| crystal | space group | case | functional | remark | result | measured |
|---|---|---|---|---|---|---|
| Se1 Ta3 Te2 | P6̄m2, no. 187 | - | DFT (PBEsol) | - | formation energy 0.00 eV/atom | - |
| Fe1 Li2 O3 | C2/m, no. 12 | - | DFT (PBEsol) | - | mean atomic volume 8.0 Å³ per atom | - |
| Pb1 Se2 Ta1 | P6̄m2, no. 187 | - | DFT (PBE) | - | N(E) within ~0.2 eV of EF 0.362 states/eV per atom; mean magnitude of the group velocity on the Fermi surface 5.154 10⁵ m/s | - |
| ordered AlP₀.₇₅As₀.₂₅ | Cm, no. 8 | under uniaxial strain of -3.6% in the [010] direction | DFT (r2SCAN) | - | hole eff. mass (directional harmonic avg.) 0.341 m_0; energy relative to the unstrained structure 12.07 meV atom⁻¹; uniaxial stress (tension positive) -5.163 GPa | - |
| ordered Sc₀.₈₇₅Al₀.₁₂₅N | P2/m, no. 10 | - | DFT (PBE) | - | ρ_calc 4.212 g/cm³; nearest-neighbor distance averaged over all atoms 2.217 Å; unit-cell edge length a 5.484 Å; cell length b 3.161 Å; lattice parameter c 10.47 Å; angle between the a and c axes of the conventional cell 99.81 deg | - |
| NbRh | Pmma | - | DFT (r2SCAN) | - | mean atomic volume 15.7 Å³ per atom | volume = 15.25 Å³/atom (diffraction) |
| Ag8 O3 S1 | P4̄2m, no. 111 | - | DFT (PBEsol) | doubtful: the gap is so narrow that the bands may be inverted | average electron effective mass 0.45 m_0 | - |
| ordered In₀.₅Al₀.₅P₀.₅Sb₀.₅ | R3m, no. 160 | biaxially strained by -1% in the (0001) plane | DFT (LDA) | - | energy relative to the unstrained structure 2.279 meV atom⁻¹; average in-plane stress (tensile positive) -1.391 GPa | - |
| Al1 B2 P3 | P6̄m2, no. 187 | - | revPBE+D3(BJ) | - | calculated band gap 0.00 eV | - |
| ordered Sn₀.₅Ge₀.₅Se₀.₅Te₀.₅ | Pm, no. 6 | at 1 GPa | GW (G0W0@PBE) | - | calculated minimum vertical band gap 0.741 eV | - |
| ordered In₁.₅Al₁.₅N₂P | P3m1, no. 156 | - | PET-OMAD-S (machine-learned potential) | - | mean atomic volume 16.0 Å³ per atom | - |
| InAlN2 | P3m1 | +1% uniaxial strain along [0001] | DFT (PBE) | - | wavenumber of the lowest-lying optical phonon at the Brillouin zone centre (negative if imaginary) 143.3 1/cm | - |
| Ag2Ga2SSe3 | P3m1 | - | PBE+D3(BJ) | - | formation energy -0.05 eV/atom | - |
| HfNbO4 | I41/amd | - | SevenNet-0 (machine-learned potential) | - | formation energy -2.88 eV/atom | - |
| H2 O1 Pb8 Sb4 | I4/mmm, no. 139 | cell parameters taken from Ba₈Sb₄OH₂ | vdW-DF | - | N(E) within ~0.4 eV of EF 0.419 states/eV per atom | - |
| Ni2ReSn | Fm-3m | - | DFT (r2SCAN) | - | N(E) within ~0.2 eV of EF 0.647 states/eV per atom; mean magnitude of the group velocity on the Fermi surface 3.472 10⁵ m/s; DOS spin polarization near EF 8.50 %; highest spin moment of any atom 1.486 Bohr magnetons | - |